According to PBE, Ba2Se3S in P1 has a ΔHf of -1.4 eV atom⁻¹. According to PBE, ZnSnTe₃ in #160 (remark: doubtful: it includes the strain energy of another functional's geometry) has a ΔHf of -0.1 eV atom⁻¹. According to r2SCAN, a (0001)-oriented hcp Ti surface (18.6 Å thick) has a theoretical electronic band gap of 0.0 eV. Experimentally, bulk Ti (P63/mmc) has a band gap of 0 eV (a metal, no gap). According to HSE06@PBE, a sheet of Hf2SSe3 in P-3m1 (2 layers) has a theoretical direct band gap of 1.422 eV. When bulk Hf2SSe3 (alloy, P-3m1) is measured, the band gap is 1.35 eV (300 K, optical absorption edge). At the PBEsol level, the (11-20) surface of Mg2CdZnS4 in R-3m (7.4 Å film) shows an electron affinity of 4.2 eV. According to PBEsol, Y2VPO8 in I-4m2 has a ΔHf of -3.1 eV atom⁻¹. According to PBE, a neutral missing O atom (Va_O) (next to 1 Ti and 2 V) in TiVO₄ in #65 (24-atom simulation cell) has an average outward displacement of the defect's nearest neighbors of 0.342 Å and a maximum atomic displacement in the host lattice of 0.408 Å. At the HSE06@PBE level, B₂CS in #160 shows a theoretical electronic band gap of 1.8 eV. According to PBE0, ScSbO₄ in #82 has a theoretical maximum bandgap in the neighbourhood of the Fermi energy of 6.248 eV and a theoretical HOMO-LUMO gap of 6.248 eV. According to PBE, a (112̄0)-oriented Ru₂NiCu surface in #166 (3.9 Å thick) has a vacuum work function of 4.0 eV. At the mBJ level, 6H-GeC shows a theoretical maximum bandgap in the neighbourhood of the Fermi energy of 2.885 eV and a theoretical HOMO-LUMO gap of 2.885 eV. At the r2SCAN level, S incorporated on the C sublattice (S_C) (site 2 of 3) in WTi₄C₅ in #166 (20% S-doped) shows an electronic DOS in a window of about ±0.4 eV centered on the Fermi energy of 0.453 states/eV per atom. According to PBEsol, a neutral Pt-on-Ni antisite (Pt_Ni) (site 3 of 3) in PtNi₃Si₄ in #6 (32-atom simulation cell) has an electronic DOS in a window of about ±0.4 eV centered on the Fermi energy of 0.273 states/eV per atom. At the PBE level, the (110) surface of L10 FeNi in P4/mmm (7.0 Å film) shows a magnetization M of 1.7 μB/atom. At the PBE+D3 level, BiSbI₆ in #146 (remark: doubtful: it includes the strain energy of another functional's geometry) shows a ΔHf of -0.7 eV atom⁻¹. At the r2SCAN level, Sn incorporated on the In sublattice (Sn_In) in Mg₅In in #189 (1-in-6 replacement) shows a cell length a of 5.501 Å, a c-axis length of 5.133 Å, an average bond length at the dopant site (12 nearest neighbors) of 3.173 Å and a relative change in volume per atom of 0.243 %.